Simulation summary

## Be2 K1 N4 Re1 (space group #143)
r²SCAN+rVV10 results
magnetic moment per atom: 0.00 μB/atom

## B1 Ca2 F1 N2 (space group #129)
r²SCAN results
magnetic moment per atom: 0.00 μB/atom

## Ag1 F3 Pd1 (space group #167)
r²SCAN results
cell volume per atom: 13.9 Å3/atom

## Cd1 F7 Rb1 Zr1 (space group #63)
HSE results
theoretical minimum vertical gap between the valence and conduction bands: 7.55 eV

## Al1 Fe1 Mn1 Ti1 (space group #216)
r²SCAN results
maximum local moment m_max: 3.27 Bohr magnetons
volume magnetization μ0M: 0.87 T
absolute spin polarisation at the Fermi level: 15 %
energetic preference for ferromagnetism over the lowest-lying alternative ordering: 64 meV per magnetic atom

## cubic perovskite CsCaF3 (space group Pm-3m)
r²SCAN results
theoretical density: 4.15 g cm⁻³
energy above the convex hull of competing phases: -11 meV atom⁻¹
cohesive energy Ec: 4.82 eV atom⁻¹

## Mn4 O9 Ta2 (space group #165)
r²SCAN+U results
maximum local moment m_max: 4.22 Bohr magnetons
volume magnetization μ0M: 0.00 T
energetic preference for ferromagnetism over the lowest-lying alternative ordering: -40 meV per magnetic atom
expt.: ordered moment = 4.8 μB (trigonal corundum-derived, for Mn, 1 K, powder neutron diffraction)

## Au1 Cl1 Te1 (space group #147)
HSE results
theoretical minimum vertical gap between the valence and conduction bands: 1.56 eV

## Li1 Lu1 Te2 (space group #113)
r²SCAN+rVV10 results
E_f: -1.41 eV atom⁻¹

## BaLaCuGaO5 (space group Cc)
a study of an altermagnet's splitting in HSE06 (with r²SCAN's k-mesh correction) results
remark: from a coarse k-mesh
average altermagnetic spin splitting (HSE06): 0.010 eV

## Cu3 La2 Na1 P3 (space group #194)
r²SCAN results
magnetic moment per atom: 0.08 μB/atom

## ordered KW1.5Mo1.5Se3 (space group #6)
r²SCAN results
cell volume per atom: 23.6 Å3/atom

## Ag3 S4 Ta1 (space group #215)
r²SCAN results
cell volume per atom: 28.1 Å3/atom

## Cu(OH)F (space group P21/c)
HSE results
theoretical minimum vertical gap between the valence and conduction bands: 4.28 eV

## Tl2C15F2 (space group P1)
r²SCAN+rVV10 results
theoretical density: 4.55 g cm⁻³
energy above the convex hull of competing phases: 24 meV atom⁻¹
cohesive energy Ec: 6.80 eV atom⁻¹

## Al2 Co1 Ni1 O6 (space group #146)
r²SCAN+U results
shear modulus G: 130 GPa
Young's modulus E: 328 GPa